With r2SCAN, we obtain for Ba2LaZrO6 (C2/m) (at 4 GPa) a longest Zr bond length in the first coordination shell of 2.091 Å and a (V − V$_0$)/V$_0$ of -3.398 %. As measured, unstrained Ni3Mn (Cu3Au type, ordered, Pm-3m) has an ordered moment of 3.18 μB (for Mn, 298 K, neutron diffraction). With LDA, we obtain for Cu3Au-type Ni$_3$Mn (using the Ni$_3$Pd cell parameters) a N(E) within ~0.2 eV of E$_F$ of 1.281 states/eV per atom, a spin polarization around the Fermi energy of 15.04 % and a largest local spin magnetic moment μ$_{spin}$ of 3.021 μ_B. With LDA, we obtain for MnCoNiTl (F-43m) a V/N of 13.1 Å³/atom. With HSE06, we obtain for trigonal CsMgSbBr$_6$ (P312, no. 149) (at 6 GPa) (remark: without LO-TO splitting) a highest-frequency Γ mode without LO–TO splitting of 293 cm-1. In experiments on unstrained CaSnO3 (R-3), the band gap is 4.4 eV (powder, optical absorption). Calculations on rhombohedral calcium metastannate (R$\bar{3}$, no. 148) (under biaxial strain of +1% in the (0001) plane) with HSE06 yield a theoretical VBM–CBM gap of 4.64 eV. In the lab, unstrained MoB (β, Cmcm) shows a band gap of 0 eV (metallic, no gap). With PBEsol, we obtain for β-molybdenum monoboride (Cmcm, no. 63) (under biaxial strain of +0.8% in the (001) plane) a theoretical VBM–CBM gap of 0.00 eV. With PBEsol, we obtain for rhombohedral Mg$_2$Pb$_3$S$_3$Se$_2$ (R$\bar{3}$m, no. 166) (under biaxial strain of -2% in the (10$\bar{1}$0) plane) a V/N of 23.0 Å³/atom. With B3PW91, we obtain for AgCu2PS4 (Pmn21) (+1.6% biaxial strain in the (001) plane) a theoretical lowest direct bandgap of 2.842 eV.